Calculated properties

Q: What does SevenNet-0 (machine-learned potential) give for Hf2CrB6 (P6/mmm)?
A: The C44 is 79.75 GPa, the Poisson's ratio (Voigt–Reuss–Hill average) is 0.286, the isotropic aggregate V_P is 5.751 km s⁻¹, the transverse sound velocity v_t of the polycrystalline aggregate is 3.150 km s⁻¹ and the Debye temperature from elastic constants is 499.4 K.

Q: What does r2SCAN+D3(BJ)-ATM give for Mo substituting for Ag (5-fold site) in Ag6GeSO8 (I41/amd) (1 in 12) (remark: doubtful: the run may have ended in a false, metastable or unconverged electronic or spin state)?
A: The substitutional energy is 0.37 eV.

Task: estimate the PBEsol result for a (110) slab of VTi3 (about 11 Å thick, with Ta for the outermost Ti).
Answer: average nearest-neighbour interatomic distance 2.636 Å, separation of the outermost nuclei along the surface normal 9.052 Å and nearest-neighbour distance from a substitution site to the rest of the slab 2.617 Å

Task: estimate the HSE06 result for N substituting for O (NO) (next to 1 Al and 1 Mo) in MoAl2Sr3O9 (P-3m1, trigonal) (11.1% N).
Answer: calculated HOMO-LUMO gap 0.000 eV

Q: What does PBEsol give for Mo substituting for Nb (site 1 of 4) in Ta2Nb4As3P3 (Cm) (1 in 12)?
A: The D(E) averaged from about 0.4 eV below to about 0.4 eV above E_F is 0.263 states/eV per atom.

Task: estimate the v2-sregTM result for TaTi2HfN4 (P3m1, trigonal).
Answer: D(E) averaged from about 0.4 eV below to about 0.4 eV above E_F 0.374 states/eV per atom

Task: estimate the HSE06 result for the MoTaHf2Si2 (100) surface (Pmn21, orthorhombic) (3.5 Å film).
Answer: work function Φ 3.80 eV

Task: estimate the optPBE-vdW result for a neutral In-on-Ni antisite defect (InNi) in InAu2Ni (P4/mmm, tetragonal) (32-atom cell, from the pure elements) (remark: doubtful: it includes the strain energy of another functional's geometry).
Answer: E_form 1.14 eV

Q: What does DSH give for P substituting for O (PO) (2-fold site) in BaO8Cl2 (Fddd, orthorhombic) (1 in 32) (remark: doubtful)?
A: The calculated widest DOS gap near the Fermi level E_F is 4.396 eV.

Q: What does TASK give for Br substituting for O (BrO) (next to 1 Sn and 2 Ti) in TiSn2O4 (P42/mbc, tetragonal) (1 in 16)?
A: The cell spin magnetic moment is 1 μ_B and the largest local spin magnetic moment μ_spin is 0.448 μ_B.

Task: estimate the HSE06 result for the SnAu9 (100) surface (C2/m, monoclinic) (18.6 Å film).
Answer: D(E) averaged from about 0.2 eV below to about 0.2 eV above E_F 0.244 states/eV per atom

Task: estimate the HSE06 result for Li2CdGeS4 (Pmn21).
Answer: calculated minimum direct band gap 3.465 eV
Measurements on Li2CdGeS4 (Pmn21) find a band gap of 3.1 eV (powder, diffuse reflectance).

Task: estimate the r2SCAN+D3(BJ) result for Sb substituting for Se (Sb_Se) (site 4 of 7) in VMo3Se7Te (P3m1, trigonal) (1 in 21).
Answer: lattice constant a 3.340 Å, cell length c 26.23 Å, average distance from the dopant site to its 3 nearest neighbors 2.765 Å and lattice volume change on a per-atom basis 0.637 %

Task: estimate the PET-OMAD-S (machine-learned potential) result for Ga2Pd4LaCa (P-6m2, hexagonal) (remark: without LO-TO splitting).
Answer: ω_max(Γ) 209 cm⁻¹

Q: What does r2SCAN give for a neutral La-on-Mg antisite defect (LaMg) (next to 1 Au, 5 La, 4 Mg and 2 Pd) in AuPdLa2Mg4 (Amm2, orthorhombic) (32-atom cell)?
A: The D(E) averaged from about 0.4 eV below to about 0.4 eV above E_F is 0.623 states/eV per atom.

Task: estimate the WC result for the SiSn (001) surface (P4322, tetragonal) (11.9 Å film, hydrogen-capped).
Answer: electron affinity χ 3.78 eV

Task: estimate the HSE06 result for the VTi2O6 (100) surface (Pnnm, orthorhombic) (9.3 Å film).
Answer: electron affinity χ 4.38 eV

Task: estimate the HSE06 result for Al4GaIn2P7 (Imm2, orthorhombic).
Answer: calculated widest DOS gap near the Fermi level E_F 2.010 eV and calculated HOMO-LUMO gap 2.010 eV

Q: What does r2SCAN give for AgYSrSe3 (P21/m, monoclinic)?
A: The formation energy from the elements is -1.77 eV atom⁻¹.

Q: What does MEAM (force field) give for Co4Pd3 (Immm) (remark: doubtful: it relaxed to a cell whose proportions differ from the given one's by over 8%)?
A: The bulk modulus K is 224 GPa.

Q: What does PBEsol give for the (110) surface of GaGe2Bi (I-42d) (10.6 Å film)?
A: The surface formation energy is 0.65 J/m^2.

Q: What does HSE06 give for AlGa3In4N8 (Cmm2, orthorhombic)?
A: The calculated widest DOS gap near the Fermi level E_F is 1.739 eV and the calculated HOMO-LUMO gap is 1.739 eV.

Q: What does PET-OMat-S (machine-learned potential) give for Rh2Pt (Pnma)?
A: The bulk modulus K is 244 GPa.
Experimentally, Rh0.66Pt0.33 (fcc solid solution, Fm-3m) has a bulk modulus of 259 GPa (300 K, synchrotron XRD in diamond anvil cell).

Q: What does BEEF-vdW give for Ag substituting for Mg (AgMg) in α-Mg2C3 (1 in 16) (remark: doubtful: the moment doesn't fit the electron count, so bands are partly filled on this k-mesh)?
A: The cell spin magnetic moment is 0.777 μ_B and the largest local spin magnetic moment μ_spin is 0.067 μ_B.